Computed values

CaMg2BN3 (space group I4/mmm)
functional: DFT-r2SCAN
shear modulus (VRH average): 44.29 GPa
VRH-averaged elastic modulus E: 116.7 GPa
elastic stiffness coefficient c11: 159.6 GPa
elastic stiffness coefficient c12: 99.61 GPa
elastic stiffness coefficient c13: 67.64 GPa

Cs3FH2 (space group I4/mmm)
functional: DFT-HSE06
onset of the high-absorption region (α ≥ 10/μm): 3.884 eV
optical reflectivity at a wavelength of 589 nm: 6.027 %
index of refraction n for 589 nm light: 1.651
absorption index k at 589 nm: 0.000
index of refraction n for 193 nm light: 1.478
absorption index k at 193 nm: 0.489

ordered AlTe0.5S0.5 (space group P4/mmm)
functional: AM05
cell volume per atom: 21.1 Å³/atom

niobium metal (space group Pm-3n)
functional: MACE-MPA-0 (machine-learned potential)
shear modulus (VRH average): 24.75 GPa
VRH-averaged elastic modulus E: 70.68 GPa
elastic stiffness coefficient c11: 213.2 GPa
elastic stiffness coefficient c12: 138.3 GPa
elastic stiffness coefficient c44: 18.65 GPa
ν_VRH: 0.428
experiment: Nb (Im-3m): shear modulus = 37.7 GPa, Poisson's ratio = 0.38; Nb (bcc, Im-3m): Young's modulus = 104.9 GPa

As2BaSb (space group C2/m), +2.25% shear deformation between [010] and [100]
functional: DFT-HSE06
computed band gap Eg: 0.00 eV

CoGa3Ge2Sc3 (space group P-62m)
functional: DFT-r2SCAN
density of states within about 0.2 eV of the Fermi energy: 0.284 states/eV per atom
shear modulus (VRH average): 76.34 GPa
VRH-averaged elastic modulus E: 184.9 GPa
elastic stiffness coefficient c11: 189.2 GPa
elastic stiffness coefficient c12: 58.83 GPa
elastic stiffness coefficient c13: 64.58 GPa

YPdAl5 (space group P4/mmm), +0.5% uniaxial strain along [100]
functional: DFT (LDA)
density of states within about 0.2 eV of the Fermi energy: 0.318 states/eV per atom

nickel disulphide (space group P63mc)
functional: HISS
computed band gap Eg: 0.00 eV
experiment: NiS2 (Pa-3): band gap = 0.27 eV

TaCu4Al5 (space group P4/mmm)
functional: DFT-PBEsol
ΔHf: -0.18 eV per atom

Cu2NbTi3 (space group P4/mmm)
functional: BLYP
density of states within about 0.2 eV of the Fermi energy: 1.581 states/eV per atom

Ge2NSc2Y2 (space group I4/mmm)
functional: DFT (LDA)
computed band gap Eg: 0.00 eV

Ta4W2Mo3 (space group P-3m1)
functional: DFT-r2SCAN
lattice parameter a: 4.544 Å
length of lattice vector c: 8.385 Å
density: 15.28 g/cc
⟨dNN⟩: 2.738 Å

BaGe2PbRu (space group I4mm)
functional: DFT-HSE06
lowest optical phonon frequency at Γ (imaginary shown as negative): 61.58 cm⁻¹

MnTiCl6 (space group R-3), +1.12% shear strain between [11-20] and [0001]
functional: PBEsol+DMFT
maximum dynamically screened moment of a d shell in the paramagnetic state: 4.849 μ_B
largest instantaneous d-electron local moment: 4.865 μ_B

ordered Mg0.5Zn0.375Cd0.125Se (space group C2), uniaxial [001] strain of +3%
functional: DFT-r2SCAN
computed band gap Eg: 2.33 eV

Co3FeMnNi2Pt (space group P2/m), (001) in-plane biaxial strain of +3.6%, no out-of-plane cell relaxation
functional: DFT-PBEsol
density of states within about 0.2 eV of the Fermi energy: 1.059 states/eV per atom
degree of spin polarisation around EF: -40.78 %
maximum spin magnetic moment on a single atom: 3.184 μ_B
strain-induced change in total energy: 41.29 meV atom⁻¹
mean in-plane stress σ∥ (positive = tensile): 15.05 GPa

Al2Fe3 (space group Fdd2), biaxial ε∥ = -0.8%, (010) plane
functional: PBEsol+DMFT
maximum dynamically screened moment of a d shell in the paramagnetic state: 1.250 μ_B
largest instantaneous d-electron local moment: 2.065 μ_B
QP mass enhancement: 2.790

ordered Mg0.25Hg0.75S0.75Te0.25 (space group P3m1)
functional: PET-OMat-S (machine-learned potential)
remark: without LO-TO splitting
highest Γ-point phonon frequency: 318 cm⁻¹

AsMg2N3 (space group Cmc21)
functional: DFT-HSE06
lattice parameter a: 9.924 Å
length of lattice vector b: 5.738 Å
length of lattice vector c: 5.027 Å
density: 3.841 g/cc
⟨dNN⟩: 1.872 Å

BaO6PbSn2 (space group Pmm2)
functional: DFT (LDA)
remark: doubtful: it includes the strain energy of another functional's geometry
ΔHf: -2.13 eV per atom

Ca2GaIrO6 (space group C2/m), biaxial ε∥ = +0.75%, (010) plane
functional: DFT-r2SCAN
distance from Ir to its farthest first-shell neighbor: 1.994 Å
ε⊥ (normal to the (010) plane): -0.718 %

BaVSSe2 (space group Amm2), spins ferromagnetic
functional: HLE17
magnetic moment per atom: 0.20 μB per atom

As3N5 (space group C2/c), under 15 GPa
functional: PBEsol+D3(BJ)
computed smallest direct gap: 1.366 eV

SrO (space group P63/mmc), -2% biaxial strain in the (11-20) plane
functional: DFT-HSE06
cell volume per atom: 16.5 Å³/atom
experiment: unstrained SrO (Fm-3m): volume = 17.19 Å³/atom (298 K, diffraction)